Calculated properties

ZnHfN2 [P3m1, no. 156] by HSE06 hybrid DFT → κ_L along the highest-κ_L direction (HSE06, 300 K) 10.59 W/m-K
SrAl2S4 [Cccm, no. 66] by r²SCAN+rVV10 → modulus of rigidity (G) 27 GPa, modulus of elasticity in tension 67 GPa
Cr3Si-type Ti3Hg by r²SCAN, from the Fermi surface → average plasma frequency 2.27 eV
ZnAl4As4Se [R3m, no. 160] by HSE06 hybrid DFT → calculated minimum direct energy gap 2.48 eV, calculated fundamental gap including spin–orbit effects 2.03 eV
Hg2ZnTe3 [Cc, no. 9], temperature: 300, mass of: Hg, mass: 112.4 by Boltzmann equation in r²SCAN+rVV10, with Hg's mass set to 112.4 → Tr(κ_ph)/3 at T = 300 K from the phonon Boltzmann equation at the r2SCAN level, with one atomic species assigned a different mass 0.86 W/m-K, maximum directional κ_L at 300 K from the r2SCAN phonon Boltzmann transport equation with one element's mass modified 0.98 W/m-K, κ_lat along the lowest-conductivity axis (T = 300 K, BTE, r²SCAN, mass of one atomic species changed) 0.75 W/m-K, κ_L,max/κ_L,min at 300 K (r²SCAN, BTE, mass of one element modified) 1.30, κ_lat (avg., isotopically pure, 300 K, r2SCAN-BTE, mass of one element modified) 0.87 W/m-K, mean relative phonon linewidth at 300 K (BTE, r2SCAN, one element's mass changed) 6.25 %
CaCdO2 [P4/mmm, no. 123] by HSE06 hybrid DFT → calculated minimum direct energy gap 2.79 eV [lab value: Cd0.5Ca0.5O (alloy, Fm-3m): optical gap = 2.83 eV]
Cu2ZnSiSeS3 [P1, no. 1] by r²SCAN+rVV10 → incompressibility 86 GPa
(118) YPt7Si2 surface [I4/mmm, no. 139] by r²SCAN+rVV10 → surface formation energy 2.08 J/m2
HfTi2O [Cmmm, no. 65] by r2SCAN meta-GGA → ħω_p (r²SCAN) 3.83 eV, ρ(300 K) for 8 nm × 8 nm wire from r2SCAN 24.3 μΩ·cm, phonon contribution to the resistivity at 77 K (Ziman formula, r2SCAN meta-GGA) 2.43 μΩ·cm, electron transport lifetime τ_tr at 300 K (Drude model, r2SCAN) 14.6 fs, temperature coefficient of the phonon-limited resistivity at 300 K in r2SCAN 0.400 % per K, resistivity ratio of the least conductive to the most conductive direction at the r2SCAN level 2.34
SrCo2Ge2 [I4/mmm, no. 139] by DFT-LDA → volume per atom 16.4 Å³ per atom
La7Pd3 [P63mc] by r2SCAN meta-GGA → volume per atom 30.8 Å³ per atom
Ca4HfO6 [R-3c] by r2SCAN meta-GGA → total magnetic moment per atom 0.00 Bohr magnetons per atom